Simulation summary

| Formula | Space group | Case | Theory | Remark | Highest phonon wavenumber at q = 0 (without LO–TO splitting) [1/cm] | experiment |
|---|---|---|---|---|---|---|
| SiGe7 | P3m1 | -4.5% uniaxial strain along [0001], other dimensions held | GFN1-xTB (tight binding) | without LO-TO splitting | 350 | - |
| cubic ZrBaO3 | Pm-3m, cubic | +1.2% biaxial strain in the (110) plane | PET-MAD-S 1.6+D3(BJ) (machine-learned potential) | without LO-TO splitting | 487 | unstrained ZrBaO3 (cubic perovskite, Pm-3m): highest zone-centre phonon 520 cm⁻¹ (ceramic, IR spectroscopy) |
| trigonal ordered CdSe0.5Te0.5 | P3m1, trigonal | +1.5% biaxial strain in the (0001) plane | DFT-r2SCAN | without LO-TO splitting | 171 | - |
| orthorhombic Co3Pd2MoSi3 | Amm2, orthorhombic | - | MACE-MPA-0 (machine-learned potential) | without LO-TO splitting | 357 | - |
| trigonal PbCdSeTe | P3m1, trigonal | on the lattice of CdHgSeTe | DFT-PBE | without LO-TO splitting | 182 | - |
| AuCu3-type Sn3Y | - | -2.4% uniaxial strain along [111] | DFT-PBEsol | without LO-TO splitting | 162 | - |
| trigonal Al2InBP4 | P3m1, trigonal | +0.75% uniaxial strain along [0001] | DFT-r2SCAN | without LO-TO splitting | 687 | - |
| rock-salt AlSb | Fm-3m, cubic | - | DFT-r2SCAN | without LO-TO splitting | 162 | AlSb (F-43m): highest zone-centre phonon 319 cm⁻¹ (infrared reststrahlen reflectivity) |
| cubic BiK3 | Fm-3m, cubic | - | PET-MAD-S 1.6 (machine-learned potential) | without LO-TO splitting | 113 | - |
| hcp Pt | P63/mmc, hexagonal | - | PET-OMat-S (machine-learned potential) | without LO-TO splitting | 179 | - |
| rhombohedral Ti2AlCuO6 | R3, rhombohedral | -2.25% biaxial strain in the (0001) plane, other dimensions held | DFT-r2SCAN | without LO-TO splitting | 772 | - |
| orthorhombic NbMo2Ge6 | C222, orthorhombic | - | PET-OMat-S (machine-learned potential) | without LO-TO splitting | 260 | - |
| tetragonal ZrGeO4 | I-4m2, tetragonal | - | PET-OMAD-S (machine-learned potential) | without LO-TO splitting | 711 | ZrGeO4 (I41/a): highest zone-centre phonon 802 cm⁻¹ (powder, Raman spectroscopy) |
| rhombohedral ordered Ga0.5Al0.5 | R-3m, rhombohedral | -3% biaxial strain in the (0001) plane, other dimensions held | PET-OMAD-S (machine-learned potential) | without LO-TO splitting | 271 | - |
| orthorhombic ordered Mg0.5Zn0.5Se | Cmmm, orthorhombic | - | PBE+D3 | doubtful; without LO-TO splitting | 482 | - |
| tetragonal TaAs | I41md, tetragonal | +0.8% biaxial strain in the (001) plane | DFT-PBEsol | without LO-TO splitting | 257 | TaAs (I41md): highest zone-centre phonon 261 cm⁻¹ (at room temperature, by polarised Raman scattering, on a single crystal) |